{"formula": "C2HBr5", "sg": "Pnma", "case": "at 1.5 GPa", "xc": "PET-OMat-S+D3(BJ) (machine-learned potential)", "volume [Å³/atom]": 22.6}
{"formula": "CoHfMnRh", "sg": "F-43m, no. 216", "xc": "PBEsol", "elastic Debye temperature [K]": 315.7}
{"formula": "PtHg8", "sg": "I4/mmm", "xc": "HSE06", "volume [Å³/atom]": 22.1}
{"formula": "CuNbO₃", "sg": "P2₁/c, no. 14", "case": "+1.6% equibiaxial strain in (100)", "xc": "PBE0", "computed band gap [eV]": 2.57, "experiment": "unstrained CuNbO3 (C2/m): band gap 1.89 eV (powder, diffuse reflectance)"}
{"formula": "MnNi₅", "sg": "P-62m, no. 189", "xc": "LDA", "density of states within about 0.2 eV of the Fermi level [states/eV per atom]": 1.531, "spin polarisation near the Fermi level [%]": -13.85, "largest spin moment on one atom [μB]": 2.643}
{"formula": "NbU₂", "sg": "I4/mmm, no. 139", "xc": "MACE-MPA-0 (machine-learned potential)", "formation energy [eV/atom]": 0.12}
{"formula": "stannite CZGeSe", "sg": "I-42m, no. 121", "case": "uniaxial strain ∥ [110]: +3%, transverse dimensions constant", "xc": "PET-OMAD-S (machine-learned potential)", "energy relative to the unstrained cell [meV/atom]": 6.258, "uniaxial stress, positive in tension [GPa]": 3.094}
{"formula": "BaLuO₈P₂", "sg": "P-3m1, no. 164", "case": "-2% equibiaxial strain in (0001)", "xc": "r2SCAN", "strain normal to the (0001) plane [%]": 1.910}
{"formula": "Ag2HgSiSe2Te2", "sg": "Pm", "case": "-3.6% uniaxial strain along [001], other dimensions held", "xc": "MACE-MPA-0 (machine-learned potential)", "energy relative to the unstrained cell [meV/atom]": 6.961, "uniaxial stress, positive in tension [GPa]": -2.117}
{"formula": "Au₂CuSn₄", "sg": "C2/m, no. 12", "case": "+1.5% equibiaxial strain in (010)", "xc": "PBEsol", "density of states within about 0.2 eV of the Fermi level [states/eV per atom]": 0.342, "mean in-plane stress, positive in tension [GPa]": 1.470}
{"formula": "CoPt2Cu3", "sg": "Pmmm", "xc": "PBEsol", "longitudinal speed of sound in a polycrystal [km/s]": 4.765, "transverse speed of sound in a polycrystal [km/s]": 2.385, "elastic Debye temperature [K]": 342.7}
{"formula": "As₆BIn₅", "sg": "Pm, no. 6", "case": "-1% equibiaxial strain in (001)", "xc": "PET-OMAD-S (machine-learned potential)", "volume [Å³/atom]": 25.1}
{"formula": "MgSiBi2", "sg": "P4/mmm", "xc": "HSE06", "density of states within about 0.2 eV of the Fermi level [states/eV per atom]": 0.426, "mean Fermi velocity [10⁵ m/s]": 10.56}
{"formula": "AgFe₂Ga₃", "sg": "P4/mmm, no. 123", "xc": "PBEsol", "net magnetic moment [μB/atom]": 0.13}
{"formula": "Au₃SbY₄", "sg": "I4/mmm, no. 139", "xc": "PBEsol", "volume [Å³/atom]": 23.3}
{"formula": "Ba2Sc2O5", "sg": "P4/mmm", "xc": "PBEsol", "formation energy [eV/atom]": -3.24}